First-principles data

At the DFT (PBE) level, V2Pt (Pnma, no. 62) (ISPIN = 1) shows a volume of 14.4 Å^3/atom.
At the r2SCAN+rVV10 level, YNBr (C2/m, no. 12) shows a volume of 21.2 Å^3/atom.
According to r2SCAN+U, Mn2TaO6 (Cmmm, no. 65) has a volume of 10.5 Å^3/atom.
At the DFT (r2SCAN) level, Na2Ag2SnO4 (C2/m) shows a volume of 15.2 Å^3/atom.
At the r2SCAN+rVV10 level, CsSiIO6 (P312, no. 149) shows a volume of 15.6 Å^3/atom.
According to DFT (r2SCAN), SrCdHf2O6 (Pmn21) has a volume of 13.1 Å^3/atom.
At the DFT (r2SCAN) level, Ca3ReC3 (P63/m, no. 176) shows a volume of 19.1 Å^3/atom.
At the r2SCAN+U level, MgIn2TiO6 (Pmmn, no. 59) shows a volume of 11.9 Å^3/atom.
At the r2SCAN+U level, PdCr2O4 (I41/amd, no. 141) shows a volume of 11.0 Å^3/atom.
At the DFT (r2SCAN) level, La2Ni12Zn5 (R32, no. 155) shows a volume of 13.4 Å^3/atom.
According to DFT (r2SCAN), YOsIr (Imma) has a volume of 17.9 Å^3/atom.
At the r2SCAN+U level, Rb2Ni2F7 (P4/mmm, no. 123) shows a volume of 14.4 Å^3/atom.
According to r2SCAN+D4, (C2H3N)(CNI) (R3m, no. 160) has a volume of 16.2 Å^3/atom.
According to r2SCAN+rVV10, Ag3FeCl6 (P-31c, no. 163) has a volume of 22.0 Å^3/atom.
According to DFT (r2SCAN), CoBeB (P-62m, no. 189) has a volume of 7.5 Å^3/atom.
According to DFT (r2SCAN), NaEuHf2O6 (Cmmm, no. 65) has a volume of 13.1 Å^3/atom.
At the r2SCAN+U+rVV10 level, MnScO3 (P-1) shows a volume of 11.0 Å^3/atom.
At the r2SCAN+U level, lithium manganese(III) oxide (Pmma, no. 51) shows a volume of 8.9 Å^3/atom. Experimentally, LiMnO2 (Pmmn) has a volume of 9.26 Å³/atom (diffraction).
According to DFT (r2SCAN), CsBaRuO4 (P4/nmm, no. 129) has a volume of 16.5 Å^3/atom.
At the r2SCAN+D4 level, S2O3Cl4 (P-1) shows a volume of 20.8 Å^3/atom.
According to hybrid DFT (HSE06), NaAuS2 (Amm2, no. 38) (ISPIN = 1) has a volume of 23.5 Å^3/atom.
According to r2SCAN+U, CoReF6 (R-3, no. 148) has a volume of 13.0 Å^3/atom.
According to DFT (PBE), Fe3Si (Pm-3m) has a volume of 11.4 Å^3/atom. In experiments on Fe3Si (Fm-3m), the volume is 11.34 Å³/atom (diffraction).
According to DFT (r2SCAN), KZr2Ga2Te2 (I4/mmm) has a volume of 24.9 Å^3/atom.